Q: What does PBE+U give for La₂FeAlO₆ (R-3, #148)?
A: The highest spin magnetic moment among all atomic sites is 4.261 μ_B.

Task: estimate the GGA-PBEsol result for NaCrS₂ (sodium chromium disulfide) (R-3m, #166) (at a (0001) biaxial strain of -3%).
Answer: highest spin magnetic moment among all atomic sites 2.644 μ_B
As measured, unstrained NaCrS2 (O3-type layered, rhombohedral, R-3m) has an ordered moment of 3 μB (for Cr, quoted experimental value).

Q: What does GGA-PBE give for WVO₄(100) surface (Cmmm, #65) (thickness t = 10.0 Å) (remark: doubtful)?
A: The highest spin magnetic moment among all atomic sites is 1.941 μ_B.

Task: estimate the vdW-DF-cx+U result for manganese metagermanate ilmenite.
Answer: highest spin magnetic moment among all atomic sites 4.640 μ_B
In experiments on it, the ordered moment is 4.6 μB (for Mn, 4.2 K, time-of-flight neutron powder diffraction).

Task: estimate the HSE result for HfTiV₂O₈ (Cm, #8).
Answer: highest spin magnetic moment among all atomic sites 0.789 μ_B

Q: What does GGA-PBEsol give for Ca₃MnO₄(010) surface (C2/m, #12) (thickness t = 5.0 Å) (remark: doubtful)?
A: The highest spin magnetic moment among all atomic sites is 3.425 μ_B.

Q: What does GGA-PBEsol give for Rb₄VS₄ (P-43m, #215)?
A: The highest spin magnetic moment among all atomic sites is 1.012 μ_B.

Task: estimate the PBE0 result for Li2CuMoWO8 (P1).
Answer: highest spin magnetic moment among all atomic sites 0.760 μ_B

Task: estimate the HSE result for a (10-10) film of CrTe (chromium monotelluride) (thickness ≈ 10 Å, Se substituted for the outermost Te).
Answer: highest spin magnetic moment among all atomic sites 3.966 μ_B

Task: estimate the PBE0 result for a neutral Cd-on-Te antisite in CdTe (P3m1) (36-atom cell).
Answer: highest spin magnetic moment among all atomic sites 0.088 μ_B

Q: What does rSCAN give for H₂MnO₂ (C2/m, #12)?
A: The highest spin magnetic moment among all atomic sites is 4.555 μ_B.
In the lab, H2MnO2 (trigonal, P-3m1) shows an ordered moment of 4.9 μB (for Mn, 4.2 K).

Task: estimate the LDA result for CuCrS₂ (copper chromium disulfide) (R3m, #160) (at a (0001) biaxial strain of +3%).
Answer: highest spin magnetic moment among all atomic sites 2.664 μ_B
When unstrained CuCrS2 (R3m) is measured, the ordered moment is 2.37 μB (for Cr, by neutron diffraction).

Task: estimate the rVV10 result for a sheet of TiFeI₆ (R3, #146) (2-layer slab).
Answer: highest spin magnetic moment among all atomic sites 3.409 μ_B

Q: What does GGA-PBE give for Bi_{Cd} in CdZnS₂ (P-4m2, #115) (-1.5% biaxial strain in the (001) plane, 1/8 doping)?
A: The highest spin magnetic moment among all atomic sites is 0.227 μ_B.

Q: What does LDA give for the (100) surface of LiMnPO4 (I-4) (4.8 Å film)?
A: The highest spin magnetic moment among all atomic sites is 4.545 μ_B.

Q: What does r²SCAN give for Sr₂NiTeO₆ (I4/m, #87)?
A: The highest spin magnetic moment among all atomic sites is 1.691 μ_B.

Task: estimate the PBE+U result for a sheet of InCr₃O₄Cl₄ (Fmm2, #42) (1-layer slab).
Answer: highest spin magnetic moment among all atomic sites 2.957 μ_B

Q: What does GGA-PBE give for the (110) surface of Fe2CoPd (P4/mmm) (5.8 Å film) (remark: doubtful: differences from other cells or methods may come from unequal k-meshes, smearings or other settings)?
A: The highest spin magnetic moment among all atomic sites is 3.007 μ_B.

Q: What does r²SCAN give for MnZnS₂(11-20) surface (P3m1, #156) (thickness t = 5.8 Å) (remark: not the ground state)?
A: The highest spin magnetic moment among all atomic sites is 4.417 μ_B.

Task: estimate the r²SCAN result for cubic potassium manganese fluoride.
Answer: highest spin magnetic moment among all atomic sites 4.629 μ_B
Experiment gives it an ordered moment of 5.1 μB (perovskite, for Mn, neutron diffraction).

Task: estimate the mBJ result for spinel ZnCr₂Se₄.
Answer: highest spin magnetic moment among all atomic sites 2.856 μ_B
In the lab, it shows an ordered moment of 3 μB (for Cr, 4.2 K).

Task: estimate the r2SCAN+rVV10 result for Co2TiSnO6 (R3).
Answer: highest spin magnetic moment among all atomic sites 2.576 μ_B

Q: What does GGA-PBE give for V_{Li}⁰ (6-fold site) in Li₄NI (R-3m, #166) (24-atom simulation cell)?
A: The highest spin magnetic moment among all atomic sites is 0.292 μ_B.

Task: estimate the mBJ result for Ti₃VO₈ (Cm, #8).
Answer: highest spin magnetic moment among all atomic sites 0.896 μ_B